Simulation summary

crystal & space group & case & method & remark & result & expt. \\
\hline
WS2 & - & sheet, two layers, turned 180°, S over W & HSE & - & CBM depth below vacuum 3.73 eV & - \\
NiBr$_{2}$ (nickel dibromide) & - & freestanding sheet, two layers, parallel, Br over Ni & GGA-PBE & - & CBM depth below vacuum 5.17 eV & - \\
Co$_{2}$CuMgN & #123 & 2 + 2 superlattice & GGA-PBE & - & E$_{form}$ 0.22 eV atom⁻¹ & - \\
CuInNiSb & #4 & 2 + 2 superlattice & SevenNet-0 (machine-learned potential) & - & atomic volume 17.8 Å³ per atom & - \\
AgCuSn & #139 & - & LDA & - & theoretical band gap 0.00 eV & - \\
MoSTe & - & sheet & LDA & doubtful & valence band maximum below the vacuum level 4.69 eV & - \\
SSeZn$_{2}$ & #115 & - & GGA-PBE & - & unit-cell parameter a 3.954 Å; c 5.588 Å; ρ 4.596 g/cm3; average nearest-neighbor distance 2.400 Å; average distance from Se to its 4 nearest neighbors 2.464 Å & - \\
BiScO$_{3}$ (bismuth scandium oxide) & #161 & - & SevenNet-l3i5 (machine-learned potential) & - & atomic volume 14.0 Å³ per atom & BiScO3 (C2): volume 13.73 Å³/atom (diffraction) \\
Pt₂SeSTe₂ & #156 & 1 + 1 superlattice & LDA & - & theoretical band gap 0.00 eV & - \\
MgCdZn2Te4 & P3m1 & 1 + 1 superlattice & HSEsol & - & theoretical band gap 1.75 eV & - \\
MoNi$_{6}$W & #187 & - & r²SCAN & - & theoretical band gap 0.00 eV & - \\
ZrS2 & - & sheet, two layers, parallel, S over a deeper S & PBE+rVV10L & - & valence band maximum below the vacuum level 6.38 eV & - \\
CGe$_{3}$PbSi$_{2}$Sn & #6 & 2 + 2 superlattice & SCAN & - & E$_{form}$ 0.32 eV atom⁻¹ & - \\
MoSe$_{2}$ (molybdenum(IV) selenide) & - & freestanding sheet, two layers, parallel, Se over Mo & PET-OMat-S+D3(BJ) (machine-learned potential) & - & bilayer binding energy 0.523 J m-2 & - \\
BiSSbTe$_{2}$ & - & freestanding sheet, two layers, parallel, Te over Sb & LDA & doubtful & CBM depth below vacuum 5.78 eV & - \\
S$_{2}$Se$_{2}$SnZr & #10 & 4 + 4 superlattice & PBE+D3(BJ) & - & ρ 5.034 g/cm3; average nearest-neighbor distance 2.626 Å; unit-cell parameter a 6.561 Å; lattice parameter b 3.687 Å; c 23.57 Å; ∠(a, c) of the conventional cell 91.68 ° & - \\
SrGe$_{2}$ (strontium digermanide) & #191 & - & GGA-PBE & - & N(E) within ~0.4 eV of E$_{F}$ 0.434 states/eV per atom & - \\
GaSc2N3 & P-3m1 & - & GGA-PBE & - & atomic volume 10.9 Å³ per atom & - \\
Cu$_{2}$GaO$_{4}$Sc & #164 & 1 + 1 superlattice & GGA-PBEsol & doubtful & harmonic mean of the directional hole effective masses 1.221 m_e & - \\
VS$_{2}$ (vanadium(IV) sulfide) & - & freestanding sheet & r²SCAN & doubtful: it includes the strain energy of another functional's geometry & E$_{form}$ -1.04 eV atom⁻¹ & - \\
cubic perovskite F$_{3}$MgRb & #221 & - & GGA-PBEsol & - & average electron effective mass 0.46 m_e & - \\
Co$_{2}$FeMnNi$_{2}$Pt$_{2}$ & #47 & 1 + 1 superlattice & GGA-PBE & - & net magnetic moment μ 1.45 μB per atom & - \\
CoPtSi$_{2}$ & #99 & - & GGA-PBEsol & doubtful & N(E) within ~0.4 eV of E$_{F}$ 0.479 states/eV per atom & - \\
O$_{4}$SnTi & #65 & 1 + 1 superlattice & RPBE & - & theoretical band gap 1.57 eV & - \\
In2AlGaO6 & R3 & 1 + 1 superlattice & SevenNet-l3i5 (machine-learned potential) & - & E$_{form}$ -1.95 eV atom⁻¹ & - \\
MnO$_{3}$Ru & #161 & - & PET-OMat-S (machine-learned potential) & doubtful: it relaxed to a cell whose proportions differ from the given one's by over 8% & atomic volume 11.1 Å³ per atom & - \\
Al$_{2}$As$_{3}$Ga$_{2}$Sb & #160 & - & SevenNet-0+D3(BJ) (machine-learned potential) & - & atomic volume 24.3 Å³ per atom & - \\
Ge$_{2}$ScV & #31 & - & GGA-PBE & - & unit-cell parameter a 3.740 Å; lattice parameter b 6.907 Å; c 5.203 Å; ρ 5.958 g/cm3; average nearest-neighbor distance 2.593 Å; average distance from Ge to its 9 nearest neighbors 2.702 Å & - \\
HfMoSi$_{4}$TiW & #25 & 1 + 1 superlattice & LDA & - & N(E) within ~0.4 eV of E$_{F}$ 0.464 states/eV per atom & - \\
ScGaO3 & P63/mmc & - & GGA-PBE & - & harmonic mean of the directional hole effective masses 1.095 m_e & - \\
CdHgTe$_{2}$ & #3 & 2 + 2 superlattice & PET-OMAD-S (machine-learned potential) & - & atomic volume 30.1 Å³ per atom & - \\
Co$_{2}$CuNi & #10 & - & EAM (force field) & - & atomic volume 11.2 Å³ per atom & - \\